DFT results

HSE06 predicts that EuPO₄ (europium phosphate) in P2₁/c has an elastic stiffness coefficient c33 of 178 GPa, an elastic stiffness coefficient c44 of 58.2 GPa and an elastic stiffness coefficient c66 of 55.0 GPa. PBEsol gives B2 MgAg in Pm-3m an elastic stiffness coefficient c33 of 90.6 GPa, an elastic stiffness coefficient c44 of 56.2 GPa and an elastic stiffness coefficient c66 of 56.2 GPa. Measurements on it find a C44 of 48 GPa (B2, single crystal, 298 K). vdW-DF-cx predicts that rock salt zirconium nitride in Fm3̄m has an elastic stiffness coefficient c33 of 583 GPa, an elastic stiffness coefficient c44 of 119 GPa and an elastic stiffness coefficient c66 of 119 GPa. Measurements on ZrN (Fm-3m) find a C44 of 138 GPa (295 K, neutron scattering). LDA predicts that Cs₂HgCl₄ (cesium tetrachloromercurate) in Pnma has an elastic stiffness coefficient c33 of 13.5 GPa, an elastic stiffness coefficient c44 of 2.0 GPa and an elastic stiffness coefficient c66 of 1.4 GPa. revTPSS predicts that TbVO₄ (terbium vanadate) in I4₁/amd has an elastic stiffness coefficient c33 of 312 GPa, an elastic stiffness coefficient c44 of 44.8 GPa and an elastic stiffness coefficient c66 of 15.1 GPa. When TbVO4 (I41/amd) is measured, the C66 is 13.1 GPa. r2SCAN gives HoPO₄ (holmium phosphate) in I4₁/amd an elastic stiffness coefficient c33 of 388 GPa, an elastic stiffness coefficient c44 of 79.9 GPa and an elastic stiffness coefficient c66 of 19.6 GPa. PBE0 predicts that LiSrAlF₆ (LiSAF) in P3̄1c has an elastic stiffness coefficient c33 of 104 GPa, an elastic stiffness coefficient c44 of 43.4 GPa and an elastic stiffness coefficient c66 of 32.2 GPa. r2SCAN0 gives samarium aluminate perovskite an elastic stiffness coefficient c33 of 431 GPa, an elastic stiffness coefficient c44 of 161 GPa and an elastic stiffness coefficient c66 of 160 GPa.